We ran r²SCAN on YRh₂Au in P4/mmm and found that its formation energy is -0.60 eV per atom.
When Li₂Sr₃ in P4₂/mnm is calculated with r²SCAN, the formation energy is -0.01 eV per atom.
When B2 YbAu is calculated with r²SCAN, the formation energy is -0.92 eV per atom.
We ran r2SCAN+rVV10 on BaAg2SnTeSe3 in P1 and found that its formation energy is -0.80 eV per atom.
When Ba₁₂Pd₆Bi in Im3̄ is calculated with r²SCAN, the formation energy is -0.54 eV per atom.
We ran r2SCAN+U on Mn₃FeO₈ in P6₃mc and found that its formation energy is -1.64 eV per atom.
We ran r²SCAN on Y₃Ag₂In₃ in P6̄2m and found that its formation energy is -0.49 eV per atom.
When YAg₇Zn₅ in Imm2 is calculated with r²SCAN, the formation energy is -0.16 eV per atom.
When BaBiSb in P3m1 is calculated with r2SCAN+rVV10, the formation energy is -0.78 eV per atom.
We ran r2SCAN+U on dilithium cuprate (Li₂CuO₂) in C2/m and found that its formation energy is -1.58 eV per atom. Experiment gives Li2CuO2 (Immm) a formation enthalpy of -778.2 kJ/mol (powder, 298 K, oxide melt drop solution calorimetry).
When La₂IrPd in Amm2 is calculated with r²SCAN, the formation energy is -0.83 eV per atom.
When CaNpCl6 in C2/m is calculated with r2SCAN+rVV10, the formation energy is -2.40 eV per atom.